RhCo (100) [Pmmn], 5.2 Å film
functional: r2SCAN
net magnetic moment μ: 1.61 μB/atom

Mn2SiGe (001) [P21], 13.8 Å film
functional: PBEsol
net magnetic moment μ: 0.73 μB/atom

D03 Mn3Si
functional: PBEsol
remark: doubtful
net magnetic moment μ: 0.27 μB/atom

Co3Fe3P4 [Pmm2]
functional: r2SCAN
net magnetic moment μ: 0.47 μB/atom

zircon GdVO4
functional: LAK
net magnetic moment μ: 1.17 μB/atom

alpha′-FeCo
functional: WC
net magnetic moment μ: 2.22 μB/atom
measured: saturation moment per atom = 2.4 μB (nearly complete atomic order)

NiO (110) [Fm-3m], 5.8 Å film
functional: PBEsol
remark: not the ground state; doubtful
net magnetic moment μ: 0.19 μB/atom

Pd5Ni (10-10) [P-3m1], 9.6 Å film
functional: WC
net magnetic moment μ: 0.41 μB/atom

MnSn2 (101) [I4/mcm], 10.3 Å film
functional: r2SCAN
net magnetic moment μ: 0.97 μB/atom

Heusler VMn2Al
functional: r2SCAN
remark: doubtful
net magnetic moment μ: 0.50 μB/atom
measured: saturation moment per atom = 0.485 μB (L21, 5 K)

CoCu2 [P-3m1]
functional: PBEsol
net magnetic moment μ: 0.52 μB/atom

VSn4S10 [C2/m]
functional: PBE+D3(BJ)
net magnetic moment μ: 0.07 μB/atom

AgCrTe2 (11-20) [R3m], 4.1 Å film
functional: PBE
net magnetic moment μ: 0.75 μB/atom

Fe3Pt3SbAs2 [P-62m]
functional: r2SCAN
net magnetic moment μ: 1.01 μB/atom

GdN, (001) film, about 12 Å thick
functional: LDA
net magnetic moment μ: 3.50 μB/atom

VSeTe [P-3m1], ultrathin sheet, 2 layers
functional: LDA
net magnetic moment μ: 0.20 μB/atom

MnFeSe2 (11-20) [P-3m1], 3.8 Å film
functional: PBE
net magnetic moment μ: 2.04 μB/atom

TiCrTa2O8 [Imm2]
functional: r2SCAN
net magnetic moment μ: 0.33 μB/atom

Fe7Co5Pt2 [Cmmm]
functional: optB88-vdW
net magnetic moment μ: 2.05 μB/atom

PtMn [P4/mmm]
functional: r2SCAN
remark: not the ground state
net magnetic moment μ: 2.28 μB/atom

MnVO4 (100) [Cmmm], 12.7 Å film
functional: PBE
net magnetic moment μ: 0.67 μB/atom

SrCaZrRuO6 [I-4]
functional: r2SCAN
net magnetic moment μ: 0.20 μB/atom

tetrataenite (NiFe), (101) face, 6.2 Å film
functional: PBE
net magnetic moment μ: 1.69 μB/atom

L10 NiPt [P4/mmm]
functional: PBE
net magnetic moment μ: 0.53 μB/atom
measured: Ni0.5Pt0.5 (alloy, Fm-3m): saturation moment per atom = 0.22 μB (average moment per atom)

CoCu (11-20) [R-3m], 3.7 Å film
functional: PBE+rVV10L
net magnetic moment μ: 0.89 μB/atom

Ti2NbVO8 [C222]
functional: WC
net magnetic moment μ: 0.16 μB/atom

CoIr2 [C2/c]
functional: r2SCAN
remark: doubtful
net magnetic moment μ: 0.62 μB/atom

Y3HoN4 [Pm-3m]
functional: PBE
net magnetic moment μ: 0.51 μB/atom

Sr2ZrMnO6 [P4/mmm]
functional: PBE
remark: not the ground state
net magnetic moment μ: 0.30 μB/atom

Ba3SnRu2O9 [P-3m1]
functional: PBEsol
net magnetic moment μ: 0.26 μB/atom

RuFeCl6 [R3]
functional: rev-vdW-DF2
net magnetic moment μ: 0.50 μB/atom

Cs2CrFeCl6 [C2/m]
functional: r2SCAN
net magnetic moment μ: 0.76 μB/atom